## Hg₂Sn₂Sb₃P in C2, #5
Boltzmann equation in r²SCAN+rVV10 results
fractional contribution of intermode tunnelling to κ_ph at T = 300 K from the phonon Boltzmann equation in r2SCAN: 7.62 %
mean relative phonon linewidth at 300 K (dispersion-corrected r2SCAN): 3.1 %

## W2As2O9 in Cmce
r²SCANh results
optical permittivity ε_opt: 4.54
frequency of the lowest Γ-point optical mode: 38 cm-1
highest Γ-point phonon frequency including LO–TO splitting: 1014 cm-1

## Sr2Zn5Al5 in Pmmm
r²SCAN results
clean-limit London penetration depth (r2SCAN, with any spin-orbit correction): 42 nm
r2SCAN superconducting coherence length in the clean limit, including any spin-orbit correction: 1978 nm
λ⟨ω²⟩ (r2SCAN, with any SOC correction): 190 meV²
logarithmic average phonon frequency ω_log in r2SCAN, including any spin-orbit correction: 16.9 meV

## Ta3Ga2 in P4/mbm, (211) surface
r²SCAN results
workfunction: 4.48 eV

## Ca2Ga2O5 in Pbca, (111) surface
r²SCAN results
E_surf: 1.19 J/m^2

## Ca₂ScRuO₆ in P2₁/c, #14
r²SCAN results
mass per unit volume: 4.52 g/cc
formation energy ΔE_cp relative to the most competing phases: -34 meV atom⁻¹
E_coh: 5.92 eV atom⁻¹

## BaGe7P12 in R-3, (01-12) surface
r²SCAN+rVV10 results
remark: may be polar
E_surf: 0.89 J/m^2

## ZnSiAsP in I2₁2₁2₁, #24
at 0 K, r²SCAN+rVV10 results
max. clamped EO coefficient r_ij: 2.67 pm/V
maximum clamped electro-optic figure of merit n³r: 86.3 pm/V
maximum clamped electro-optic figure of merit n³r/ε (ε along the field): 7.31 pm/V

## Nb₅AlSn₂ in I4/mcm, #140, (112) face
r²SCAN results
E_surf: 1.99 J/m^2

## Ba₃IrN₃ in P6₃/m, #176, (0001) face
r²SCAN results
E_surf: 0.49 J/m^2

## beta-SrSi2 in I41/amd
linear response in r²SCAN results
EPC constant λ (r2SCAN, SOC-corrected where applicable): 0.39

## Mg₂SnGeP₄ in I-4, #82
HSE results
enthalpy of formation: -0.38 eV atom⁻¹

## Mn₆Co₆Ga₃Ge in R3m, #160, (0001) face
r²SCAN results
E_surf: 1.96 J/m^2

## MgNi2Sn2 in P-3m1, spin-orbit: if heavy
the bands' velocities (r²SCAN, with PBEsol's spin-orbit correction) results
plasma energy ħω_p calculated with r2SCAN, including any SOC shift: 4.50 eV

## BaSb₂O₆ in Cmcm, #63
r²SCAN results
calculated bandgap energy: 2.45 eV

## Tb₂PtAl₄Si₂ in I4/mmm, #139
r²SCAN results
enthalpy of formation: -0.80 eV atom⁻¹

## Cs₈NaAu₆ in R-3, #148
GGA-PBEsol results
volume per atom: 41.2 Å3/atom

## NbVC₂ in R-3m, #166
r²SCAN results
enthalpy of formation: -0.54 eV atom⁻¹

## Sr₄BiAsO in I4mm, #107
r²SCAN+rVV10 results
net spin moment: 0.00 μ_B/atom

## Cd2Ge7O16 in P-4b2, gap: HSE06, wavelength: 589, thickness: 500
r²SCAN results
calculated Kane energy at the minimum direct band gap: 1.37 eV

## GeSbTe₃ in R3m, #160
r²SCAN+rVV10 results
net spin moment: 0.00 μ_B/atom

## GaAl₂N₃ in Cmc2₁, #36
HSE results
calculated minimum direct band gap: 4.80 eV
mass per unit volume: 4.29 g/cc
formation energy ΔE_cp relative to the most competing phases: 2 meV atom⁻¹
experiment: GaAl2N3 (alloy, P63mc): band gap = 4.87 eV (film, optical transmittance and reflectance)

## Ti₃PtN in R-3c, #167
r²SCAN+rVV10 results
mass per unit volume: 8.66 g/cc
formation energy ΔE_cp relative to the most competing phases: -45 meV atom⁻¹
E_coh: 6.52 eV atom⁻¹
electronic DOS g(E_F): 0.52 per eV per atom

## Mg3HgSe4 in P-43m
r²SCAN+rVV10 results
calculated Kane energy at the minimum direct band gap: 9.13 eV

## BaHg₂Tl in Pnma, #62, spin polarisation off
r²SCAN results
enthalpy of formation: -0.40 eV atom⁻¹

## Na₃AlAs₂ in Ibam, #72
HSEsol results
optical permittivity ε_opt: 6.45
frequency of the lowest Γ-point optical mode: 61 cm-1
highest Γ-point phonon frequency including LO–TO splitting: 369 cm-1

## orthorhombic SmVO₃
r²SCAN+U results
enthalpy of formation: -3.26 eV atom⁻¹

## NaSrP in P-62m, #189
r²SCAN results
calculated minimum direct band gap: 1.78 eV

## Sr₂PCl in R-3m, #166, temperature: 300, mass of: Cl, mass: 40.0
Boltzmann equation in r²SCAN+rVV10, with Cl's mass set to 40 results
coherence fraction κ_C/(κ_P + κ_C) at 300 K from r2SCAN BTE calculations with one element's mass modified: 2.92 %
Γ_4ph/Γ_total of heat-carrying phonons at 300 K (r2SCAN, BTE, mass of one element changed): 23.7 %
κ-weighted median phonon MFP at 300 K with mass substitution on one element (Boltzmann transport, r2SCAN meta-GGA): 14.3 nm
lattice thermal conductivity along the a axis at 300 K from the Boltzmann transport equation in r2SCAN with the atomic mass of one element changed: 3.29 W/m-K
κ_L along b at 300 K (r2SCAN, phonon BTE, modified mass for one element): 3.29 W/m-K
c-axis lattice thermal conductivity at 300 K from the Boltzmann transport equation in r2SCAN with the atomic mass of one element altered: 1.62 W/m-K

## GdAuTe₂ in P-42₁m, #113
Boltzmann equation in the hybrid HSE06 results
mode-averaged phonon linewidth normalized by frequency at 300 K with the HSE06 hybrid functional: 17.7 %

## MgMn4O8 in P-1
r²SCAN+U results
remark: without scattering by spins
κ_L along a at 300 K (BTE, r2SCAN+U): 6.37 W/m-K
lattice thermal conductivity along the b axis at 300 K (BTE, r2SCAN+U): 15.91 W/m-K
κ_ph ∥ c (300 K, BTE, r2SCAN with Hubbard U): 14.99 W/m-K
largest principal value of the r2SCAN+U BTE lattice thermal conductivity tensor at 300 K: 16.51 W/m-K
orientation-averaged κ_ph at 300 K with all elements monoisotopic (Boltzmann transport, r2SCAN with a Hubbard U correction): 11.56 W/m-K

## ScCu₃Al₂ in P6₃/mmc, #194
r²SCAN results
K_0: 118 GPa